Calculated properties

| Compound | Space group | System | Method | Remark | Largest spin moment on one atom [μB] | measured |
|---|---|---|---|---|---|---|
| pyrophanite (manganese titanate) | - | - | revTPSS | - | 4.297 | ordered moment 4.6 μB (for Mn, neutron diffraction) |
| Mo4Se7S | - | neutral Mo vacancy (next to 6 Se) in a sheet, 36-atom cell | r2SCAN | - | 0.266 | - |
| monoclinic Al8BaSr | C2/m, #12 | neutral vacant Al site (site 1 of 3), 30 atoms per supercell | HSEsol | - | 0.063 | - |
| orthorhombic Mo3Se8W | Pmm2, #25 | neutral Mo on the Se site (site 1 of 4), 24 atoms per supercell | rev-vdW-DF2 | - | 1.509 | - |
| CrTiHfN3 | Imm2 | (010) surface, 6.5 Å film | HSE03 | doubtful | 3.479 | - |
| trigonal nickel gallium sulfide | P-3m1, #164 | - | PBE+D3(BJ) | not the ground state | 1.276 | - |
| Ga2PAs | R3m | neutral Ga-on-P antisite (site 1 of 2), 32-atom cell | WC | - | 0.000 | - |
| AgCu | - | (001)-cut slab, ca. 9 Å thick, outermost silver exchanged for nickel | LDA | - | 0.001 | - |
| InCr3O4Cl4 | Fmm2 | sheet, 2 layers | PBE+U | - | 2.958 | - |
| tetragonal vanadium(II) fluoride | P42/mnm, #136 | with +0.5% equibiaxial strain applied parallel to (001) | PBEsol | - | 2.688 | - |
| trigonal MoSe4Te4W3 | P3m1, #156 | neutral W on the Te site (site 2 of 4), 36 atoms per supercell | optB88-vdW | - | 0.001 | - |
| monoclinic Al12CIn6N17 | Cm, #8 | - | r2SCAN+D4 | - | 0.341 | - |
| tetragonal Cs2NiO2 | I4/mmm, #139 | (110) slab, film 12.3 angstroms in thickness | PBE | - | 1.131 | - |
| alpha-H2LiN | I-4, #82 | C replacing N, with 12.5% carbon | r2SCAN | doubtful: two programs disagree under PBEsol | 0.418 | - |
| rhombohedral Be3CdS2Te2 | R3m, #160 | neutral vacant Cd site, 32 atoms per supercell | r2SCAN+D3(BJ) | - | 0.000 | - |
| trigonal FeH2O2 | P-3m1, #164 | freestanding sheet, 1 ML | LDA+U | - | 3.606 | - |
| FeOCl | P2/c | - | rev-vdW-DF2 | - | 3.552 | - |
| orthorhombic InO4ScZn | Imma, #74 | neutral Zn on the Sc site, 28 atoms per supercell | PBE | - | 0.112 | - |
| monoclinic chromium(III) chloride | C2/m, #12 | freestanding sheet, 1 ML | HSE03 | - | 3.001 | - |
| KFeS2 | C2/c | - | SCAN | - | 3.299 | ordered moment 2.43 μB (powder, for Fe, neutron diffraction) |
| monoclinic Hf2S2Se4Zr | Cm, #8 | As replacing S, 1 out of 6 | r2SCANh | - | 0.203 | - |
| rhombohedral Ni3O4Zn | R-3m, #166 | - | PBEsol+U | - | 1.615 | - |
| monoclinic HfO4V | P21, #4 | (001) slab, film 14.9 angstroms in thickness | PBEsol | - | 0.863 | - |
| wurtzite magnesium telluride | P63mc, #186 | neutral vacant Mg site, 36 atoms per supercell | SCAN | - | 0.233 | - |